Simulation summary

[GGA-PBEsol] YAgAu2 (P4/mmm): single-crystal elastic constant C13 = 96.52 GPa, single-crystal elastic constant C33 = 133.0 GPa, single-crystal elastic constant C44 = 26.08 GPa, ν_H = 0.402, longitudinal wave velocity of the polycrystalline aggregate = 3.308 km s⁻¹, polycrystalline transverse sound velocity = 1.341 km s⁻¹
[r2SCAN meta-GGA] SrCd2P2 (P-3m1): mass density = 5.166 g/cc, mean nearest-neighbor separation = 2.741 Å, lattice constant a = 4.361 Å, unit-cell parameter c = 7.307 Å, mean distance between the strontium site and the 6 closest atoms = 3.129 Å; vs observed: a = 4.338 Å (powder, Guinier X-ray diffraction)
[CAM-B3LYP] ordered Ga0.5Al0.5Sb (R3m), +1.2% (0001) biaxial strain: calculated band gap E_g = 2.91 eV
[r2SCAN+D4] K2S (Pnma) (remark: without LO-TO splitting): ω_max(Γ) = 214 1/cm
[PET-OMAD-S (machine-learned potential)] MgZnSe2 (P-4m2), 3 + 3 superlattice: isotropic average of the lattice thermal conductivity tensor at room temperature = 9.664 W/m-K, in-plane (⊥ c) lattice thermal conductivity at room temperature = 10.88 W/m-K, c-axis κ_lat at room temperature = 7.235 W/m-K, directionally averaged lattice thermal conductivity at room temperature without isotope scattering = 10.09 W/m-K
[HSE06 hybrid DFT] Zn8SeTe7 (P3m1), -2% biaxial strain in the (10-10) plane: calculated band gap E_g = 1.60 eV
[GGA-PBEsol] RbLi2BiBr3Cl3 (P1) (remark: without LO-TO splitting): ω_max(Γ) = 282 1/cm
[r2SCAN meta-GGA] MgAu5Al (P4/mmm): lattice constant a = 4.224 Å, unit-cell parameter c = 6.973 Å, mass density = 13.83 g/cc, mean nearest-neighbor separation = 2.679 Å
[PET-OMat-S+D3(BJ) (machine-learned potential)] InAl7As5Bi3 (R3m), with the lattice vectors of InAl7As5Sb3 (remark: without LO-TO splitting): ω_max(Γ) = 377 1/cm
[SCAN+rVV10] AlNbO4 (Cmmm): directionally averaged hole effective mass (harmonic mean) = 1.617 m₀
[HSE12s+SOC] Sr2Au3Ga (Pmm2): calculated band gap E_g = 0.00 eV
[GGA-PBEsol] AgTaO3 (R-3): ΔE_f = -2.00 eV/atom
[GGA-PBEsol] InSb (P21/m): V/N = 27.0 A^3/atom; vs observed: InSb (F-43m): volume 33.98 Å³/atom (diffraction)
[HSE12s+SOC] Pd2NiSn4 (R-3m): V/N = 20.0 A^3/atom
[GGA-PBEsol] Hg2SiSe2S2 (P1): polycrystalline transverse sound velocity = 1.717 km s⁻¹, θ_D^el = 197.2 K
[HSE06 hybrid DFT] NaInTe2 (I-42d): V/N = 38.6 A^3/atom; vs observed: NaInTe2 (I4/mcm): volume 31.53 Å³/atom (diffraction)
[GGA-PBEsol] GaAl3InBAs6 (Cm) (remark: doubtful: the gap is so narrow that the bands may be inverted): electron effective mass = 0.10 m₀
[GGA-PBEsol] Ta3Mo5 (P4/mmm): incompressibility = 256 GPa
[GGA-PBEsol] CuAl2PS2 (I-4m2): θ_D^el = 435.0 K
[GGA-PBEsol] Nb4AuZnC2 (P-6m2), with the lattice vectors of Nb4AuAlC2: ρ_ph(300 K) in the ab plane = 32.01 μΩ cm, phonon contribution to the c-axis resistivity at room temperature = 50.78 μΩ cm, total EPC strength λ = 0.563, conduction-electron mean free path at room temperature = 4.755 nm
[GGA-PBEsol] ScNbRuFe (F-43m): ΔE_f = -0.33 eV/atom
[GGA-PBEsol] ScHf3N4 (Pm-3m): lattice constant a = 4.488 Å, mass density = 11.69 g/cc, mean nearest-neighbor separation = 2.244 Å
[PET-OMAD-S (machine-learned potential)] SrCaLi2Sn2 (P-3m1): incompressibility = 30 GPa
[GFN1-xTB (tight binding)] TiPt2S2Se4 (P3m1), -0.5% (0001) biaxial strain (remark: doubtful: it relaxed to a cell whose proportions differ from the given one's by over 8%): D(E) averaged from about 0.2 eV below to about 0.2 eV above E_F = 1.158 states/eV per atom, elastic strain energy = 0.326 meV/atom, average in-plane stress (tensile positive) = -0.471 GPa
[HSE06 hybrid DFT] BaReF6 (R-3): calculated band gap E_g = 4.09 eV
[r2SCAN meta-GGA] SnAs3 (Pmm2) (remark: doubtful): mean carrier speed at the Fermi energy = 6.089 10⁵ m/s
[r2SCAN meta-GGA] Ta2NbCo6Cu3 (Immm): ΔE_f = 0.00 eV/atom
[PET-MAD-S 1.6 (machine-learned potential)] Ta2W2Nb (C2/m): ΔE_f = -0.05 eV/atom
[SevenNet-0 (machine-learned potential)] MnNi2 (C2/m) (remark: not the ground state; without LO-TO splitting): ω_max(Γ) = 267 1/cm
[r2SCAN meta-GGA] Sr2Co3Ge (R-3m) (remark: doubtful: it relaxed to a cell whose proportions differ from the given one's by over 8%): polycrystalline transverse sound velocity = 1.859 km s⁻¹, θ_D^el = 232.9 K
[GGA-PBEsol] SrCaAu2Ga2 (P-3m1): lowest optical phonon frequency at Γ (imaginary shown as negative) = 57.37 1/cm
[GGA-PBEsol] NbRuC (P3m1): single-crystal elastic constant C13 = 173.3 GPa, single-crystal elastic constant C33 = 374.4 GPa, single-crystal elastic constant C44 = 56.06 GPa, directionally averaged bare plasma frequency = 5.109 eV, intraband plasma energy for polarisation parallel to the basal plane = 4.645 eV, intraband plasma energy for polarisation parallel to the c axis = 5.931 eV